B1 Ba1 Cu1 La1 O5 (P4bm) by r²SCAN => V/N 13.0 A^3/atom [observed: volume 12.96 Å³/atom (diffraction)]
gallium monophosphide by HSE06@PBE => computed lowest direct bandgap 3.007 eV [observed: smallest direct gap 2.9 eV (0 K)]
Cu1 Ir1 Lu4 Zn2 (R3̄m) by r²SCAN => lattice parameter a 4.807 Å, c-axis length 23.55 Å, theoretical density 11.48 g/cm³, mean nearest-neighbour distance 2.919 Å
Mo5 N6 Nb1 (C2/m), uniaxially strained by +1.5% along [001] by PET-OMat-S (machine-learned potential) => E_strain 4.258 meV per atom, uniaxial stress σ (positive in tension) 8.766 GPa